B1 tin carbide was studied in r2SCAN+rVV10, where its plasma frequency along a equals 6.53 eV, its plasma frequency along b equals 6.53 eV, its plasma frequency along c equals 6.53 eV and its highest plasma frequency of any direction equals 6.53 eV.
Within DFT-r2SCAN, AgPb4 [Ccce, no. 68] is found to have a volume of 29.1 Å³/atom.
Gd4O4Se3 [Amm2, no. 38] was studied in DFT-HSE06, where its theoretical band gap equals 2.05 eV. In the lab, Gd4O4Se3 (C2/m) shows a band gap of 1.46 eV (powder, diffuse reflectance).
Within r2SCAN+rVV10, Ta5W4 [I4/mmm, no. 139] is found to have a density of 17.97 g/cm³, an energy above competing phases of 7 meV/atom, a cohesive energy of 8.46 eV/atom and a states at Fermi level of 0.77 per eV per atom.
Y4Cu2AuSb8 [P-4m2, no. 115] was studied in r2SCAN+rVV10, where its density equals 7.56 g/cm³, its energy above competing phases equals 23 meV/atom, its cohesive energy equals 4.21 eV/atom and its states at Fermi level equals 0.29 per eV per atom.
ZrGeTe3 [Pnma, no. 62] was studied in r2SCAN+rVV10, where its bulk modulus equals 22 GPa.
Within DFT-r2SCAN, the (111) surface of thortveitite-type In2Ge2O7 [C2/m] is found to have a surface energy of 1.06 J/m2.
Within DFT-r2SCAN, Fe7Ni2 [C2/m, no. 12] is found to have a shear modulus of 82 GPa and a Young's modulus of 214 GPa.
Within DFT-r2SCAN, Li5Ga6 [Cmmm] is found to have a width of the hyperbolic range of photon energy of 0.00 eV, a chroma C* of 6, a lightness L* of 83, a redness a* of 2, a yellowness b* of -6 and a least plasma energy over polarisations of 3.31 eV.
LuSe2 [C2/m] (temperature: 300) was studied in DFT-HSE06, where its lattice thermal conductivity in its best direction at 300 K by the Boltzmann equation in HSE06 equals 5.41 W/(m K), its mean lattice thermal conductivity with one isotope of each element at 300 K by the Boltzmann equation in HSE06 equals 3.89 W/(m K), its share of the heat-carrying phonons' scattering that is by four-phonon collisions at 300 K by the Boltzmann equation in HSE06 equals 13.7 %, its free path beyond which half of the heat is carried at 300 K by the Boltzmann equation in HSE06 equals 25.4 nm, its lattice thermal conductivity along a at 300 K by the Boltzmann equation in HSE06 equals 1.42 W/(m K) and its lattice thermal conductivity along b at 300 K by the Boltzmann equation in HSE06 equals 5.41 W/(m K).
Within r2SCAN+U, Ce2AlVO6 [P21/c] (remark: the magnetic order is undecided) is found to have a net magnetic moment of 0.40 μB/atom.
The (110) surface of Ti3GaN [Pm-3m] was studied in DFT-r2SCAN, where its surface energy equals 2.07 J/m2.
AgCr3O8 [C2/m, no. 12] was studied in r2SCAN+U with the gap of HSE06, with independent particles, where its film's extinction coefficient k at 248 nm equals 1.37 and its film's refractive index n at 248 nm equals 2.47.
HfSiO4 [I41/amd] was studied in PBE0, where its theoretical band gap equals 8.02 eV. In experiments on HfSiO4 (amorphous), the band gap is 6.0 eV.
Mg3HgO4 [Pmn21, no. 31] was studied in DFT-r2SCAN, where its density equals 5.36 g/cm³, its energy above competing phases equals 128 meV/atom and its cohesive energy equals 4.32 eV/atom.
inverse trirutile Cr2WO6 (start: r²SCAN) was studied in G₀W₀@r2SCAN, where its band gap by G0W0 from r2SCAN equals 2.03 eV, its least direct gap within one spin by G0W0 from r2SCAN equals 2.24 eV, its splitting of the conduction edge between the spins by G0W0 from r2SCAN equals 0.00 eV and its splitting of the valence edge between the spins by G0W0 from r2SCAN equals 0.00 eV.
Within DFT-r2SCAN, Pt3Te2 [R32, no. 155] is found to have a mean ε2 of the transitions between bands from 800 to 2500 nm of 33.2, a mean absorption of a small sphere in water from 700 to 1350 nm of 4.7 μm² per μm³ and a mean absorption of a small sphere in water from 400 to 700 nm of 18.2 μm² per μm³.
La3GaO6 [Cmc21, no. 36] was studied in DFT-r2SCAN, where its lattice thermal conductivity along a at 300 K by the Boltzmann equation in r2SCAN equals 2.97 W/(m K), its lattice thermal conductivity along b at 300 K by the Boltzmann equation in r2SCAN equals 2.54 W/(m K), its lattice thermal conductivity along c at 300 K by the Boltzmann equation in r2SCAN equals 4.17 W/(m K), its free path beyond which half of the heat is carried at 300 K by the Boltzmann equation in r2SCAN equals 44.3 nm, its mean lattice thermal conductivity with one isotope of each element at 300 K by the Boltzmann equation in r2SCAN equals 3.23 W/(m K) and its share of the heat-carrying phonons' scattering that is by four-phonon collisions at 300 K by the Boltzmann equation in r2SCAN equals 6.3 %.
Within DFT-r2SCAN, NaZn3Ga2 [P6/mmm, no. 191] is found to have a density of 5.53 g/cm³, an energy above competing phases of 125 meV/atom, a cohesive energy of 1.88 eV/atom and a states at Fermi level of 0.32 per eV per atom.
The (001) surface of B11 ZrAg [P4/nmm] was studied in DFT-r2SCAN, where its surface energy equals 1.30 J/m2.
YZr2Sn [Fm-3m] was studied in DFT-r2SCAN, where its density equals 6.90 g/cm³, its energy above competing phases equals 425 meV/atom, its cohesive energy equals 4.81 eV/atom and its states at Fermi level equals 1.07 per eV per atom.
A (021)-oriented surface of Sr2CdP2 [Cmc21, no. 36] was studied in DFT-r2SCAN (remark: may be polar), where its surface energy equals 0.84 J/m2.
Within DFT-HSE06, chalcopyrite magnesium germanium arsenide is found to have a theoretical least direct gap of 1.57 eV.
Within r2SCAN+rVV10, NdPdBi [F-43m, no. 216] is found to have a volume of 26.0 Å³/atom.
Within DFT-PBEsol, Cu3PS4 (copper thiophosphate) [Pmn21, no. 31] is found to have a shear modulus of 39 GPa and a Young's modulus of 103 GPa.
CaCu7O12 [Im-3, no. 204] was studied in Meep, on r2SCAN, where its wire-grid extinction ratio at 193 nm equals -1.4 dB and its wire-grid transmittance at 193 nm equals 23 %.
A (10-11)-oriented surface of Au2Cd3In [P3m1, no. 156] was studied in DFT-r2SCAN (remark: perhaps lowered by a distortion), where its surface energy equals 0.54 J/m2.
Within DFT-r2SCAN, Fe6CoAl [P4/mmm, no. 123] is found to have a ratio of the second-greatest to the greatest of the three principal plasma energies of 0.93, a share of sunlight that a flat surface absorbs of 37 %, a transmittance of daylight through a film 200 nm thick of 0.00 %, a plasmonic quality −ε1/ε2 at 555 nm of 0.08, a reflectance at 555 nm of 54 % and a contrast of the reflectance between polarisations at 555 nm of 2 points.
chalcopyrite CdSnSb2 was studied in DFT-r2SCAN, where its density equals 5.63 g/cm³, its energy above competing phases equals -27 meV/atom, its cohesive energy equals 2.45 eV/atom and its states at Fermi level equals 0.00 per eV per atom.
Within DFT-r2SCAN, pseudowollastonite-type SrGeO3 [C2/c] is found to have a lattice thermal conductivity in its best direction at 300 K by the Boltzmann equation in r2SCAN of 2.80 W/(m K).
TmMn6Si6 [P6/mmm] was studied in r2SCAN+DMFT at 600 K with a fixed double counting, paramagnetic, with an assumed rate for phonons, where its resistivity at 600 K by DMFT equals 102 μΩ cm.
LaMn3Cr4O12 [Im-3, no. 204] was studied in DFT-r2SCAN, where its density equals 5.79 g/cm³, its energy above competing phases equals -8 meV/atom and its cohesive energy equals 5.60 eV/atom.